DFT (PBE) run on cubic KNbO3, lattice fixed to that of RbNbO3 (remark: doubtful) finished: electron band mass = 0.40 m_e
DFT (PBE) run on CsB2C6 (Amm2), uniaxial ε_[010] = +1.6%, ε_⊥ = 0 (remark: doubtful: the k-mesh, or the interpolation on it, may be too coarse) finished: electronic density of states near the Fermi level (within about 0.2 eV) = 0.238 states/eV per atom
DFT (PBEsol) run on tetragonal HfO2 finished: theoretical minimum direct band gap = 4.676 eV; vs expt.: HfO2 (monoclinic, P21/c): smallest direct gap 5.61 eV (powder, 300 K, diffuse reflectance)
GFN1-xTB (tight binding) run on Ti3CN2 (P-3m1), under biaxial strain of +0.5% in the (0001) plane finished: strain energy per atom = 0.709 meV/atom, average in-plane stress (tensile positive) = 2.132 GPa
RPBE run on NiTe, isolated sheet finished: electronic density of states near the Fermi level (within about 0.2 eV) = 0.924 states/eV per atom
PBE+D3(BJ) run on NbW2MoSe8 (Pmm2), -3.6% [001] uniaxial strain finished: unit-cell parameter a = 3.344 Å, lattice parameter b = 12.68 Å, c = 5.535 Å, crystallographic density D_x = 8.404 g cm⁻³, mean distance to the closest neighbouring atom = 2.519 Å, minimum first-shell coordination distance d_min of W = 2.509 Å
DFT (PBEsol) run on LaScTa2O8 (Cm), -0.75% uniaxial strain along [001] finished: volume = 13.2 Å^3/atom
DFT (PBE) run on IrNi3Ge4 (P2_1/m) finished: E_form = -0.31 eV/atom
GFN1-xTB (tight binding) run on Mo3ReS8 (Imm2), +1.2% [100] uniaxial strain (remark: doubtful: it relaxed to a cell whose proportions differ from the given one's by over 8%) finished: volume = 17.8 Å^3/atom
PET-MAD-S 1.6+D3(BJ) (machine-learned potential) run on wurtzite BeTe finished: volume = 22.3 Å^3/atom
DFT (r2SCAN) run on B1 AlN, under biaxial strain of +0.8% in the (111) plane finished: strain energy per atom = 2.378 meV/atom, average in-plane stress (tensile positive) = 5.986 GPa
PBE0@PBE run on t-ZrO2, +2% [110] uniaxial strain finished: theoretical minimum direct band gap = 6.731 eV; vs expt.: ZrO2 (tetragonal, P42/nmc): smallest direct gap 5.87 eV (film, nanostructure, 5 nm layers in Al2O3 nanolaminate, Al2O3 absorption subtracted, optical transmission and reflection)
SCAN run on PtCo2Ni (P4/mmm) finished: magnetic moment = 1.32 μB/atom
PBE+SOC run on RuTiCN (P3m1) (remark: doubtful: it includes the strain energy of another functional's geometry) finished: E_form = -0.37 eV/atom
PET-OMat-S (machine-learned potential) run on La2FeNiGa4 (Amm2), under biaxial strain of +1.2% in the (001) plane finished: volume = 20.6 Å^3/atom
MACE-MPA-0 (machine-learned potential) run on Ba2RuNbO6 (P4/mmm) (remark: without LO-TO splitting) finished: highest Γ-point phonon frequency = 568 cm-1
r2SCAN+D4 run on Ga2AlP2As (P3m1) finished: volume = 20.9 Å^3/atom
hybrid DFT (HSE06) run on 2H β-GaSe finished: theoretical minimum direct band gap = 1.710 eV; vs expt.: smallest direct gap 1.97 eV (powder, diffuse reflectance)
DFT-LDA run on Ta2Nb2TeSe7, isolated sheet finished: theoretical bandgap energy = 0.00 eV
GFN1-xTB (tight binding) run on WMoSe4, isolated sheet, +3% equibiaxial in-plane strain finished: softest optical mode frequency at q = 0 (negative if unstable) = 83.53 cm-1
MACE-MPA-0 (machine-learned potential) run on CeNiSi2 (Cmcm), under biaxial strain of -1% in the (001) plane finished: strain energy per atom = 2.279 meV/atom, average in-plane stress (tensile positive) = -2.165 GPa
DFT (r2SCAN) run on marcasite RuP2 finished: electron band mass = 0.69 m_e
DFT-LDA run on ScB5N6 (P-6m2) finished: electronic density of states near the Fermi level (within about 0.4 eV) = 0.123 states/eV per atom
LAK run on HfN (Fm-3m), at 9 GPa finished: density of states at the Fermi energy = 0.293 states/eV per atom, mean Fermi speed = 11.16 10⁵ m/s